DFT results

Calculations on SrAgIn (space group Imm2, no. 44) (-2.25% equibiaxial strain in (001)) with HSE12s yield a calculated band gap of 0.00 eV.
With r²SCAN, we obtain for ordered SrTe0.25S0.75 (space group Pm-3m, no. 221) an electron effective mass of 0.40 electron masses.
Calculations on Mg3ZnSeTe3 (space group Cm, no. 8) ((100) in-plane biaxial strain of +1.5%, no out-of-plane cell relaxation) with DSH yield a calculated smallest direct gap of 3.029 eV.
With GW (G₀W₀@PBE), we obtain for GeS2 (space group I-42d, no. 122) a calculated smallest direct gap of 4.039 eV.
With r²SCAN, we obtain for hexagonal close-packed Ni (remark: without LO-TO splitting) a highest zone-center phonon of 290 cm⁻¹.
Calculations on BaGeF6 (space group R-3m, no. 166) (in the unit cell of BaSiF6) with LAK yield a calculated band gap of 7.35 eV.
Calculations on D019 WCo3 (-3% equibiaxial strain in (0001)) with GGA-PBEsol yield a magnetic moment of 0.15 μB per atom.
Calculations on SrCdNBr (space group R-3m) with GGA-PBEsol yield an elastic constant C33 of 104.1 GPa, an elastic constant C44 of 16.58 GPa, a Poisson's ratio (Hill average) of 0.323, a longitudinal speed of sound in a polycrystal of 4.030 km/s, a transverse speed of sound in a polycrystal of 2.063 km/s and an elastic Debye temperature of 251.5 K.
In the lab, TaO2 (I41/a) shows a volume of 11.31 Å³/atom (diffraction). With HSE06+D3(BJ), we obtain for TaO2 (space group P-3m1, no. 164) a volume of 12.1 Å³ per atom.
Calculations on LaNi2 (space group Fd-3m, no. 227) (in the unit cell of LaRh2) with PBEsol+SOC yield a density of states within about 0.2 eV of the Fermi level of 0.612 states/eV per atom and a largest spin moment on one atom of 0.000 μB.
With r²SCAN, we obtain for cubic spinel CdIn2O4 (+0.5% uniaxial deformation along [001]) a lowest optical phonon at the zone centre (negative if imaginary) of 86.14 cm⁻¹.
Calculations on LiCdPTe4 (space group I-4, no. 82) with PET-OMat-S (machine-learned potential) (remark: without LO-TO splitting) yield a highest zone-center phonon of 340 cm⁻¹.
With TM, we obtain for Co2GaGe (space group Fm-3m, no. 225) a magnetic moment of 0.33 μB per atom.
With GGA-PBEsol, we obtain for Cs2Na2HfSe3S (space group P1, no. 1) a formation energy of -1.27 eV per atom.
With r2SCAN+D3(BJ), we obtain for Hf2TiSe6 (space group R-3) (+3% biaxial strain in the (0001) plane) a volume of 25.2 Å³ per atom.
With MACE-MPA-0 (machine-learned potential), we obtain for Ir3Ga2Al (space group P4/mmm, no. 123) a volume of 14.0 Å³ per atom.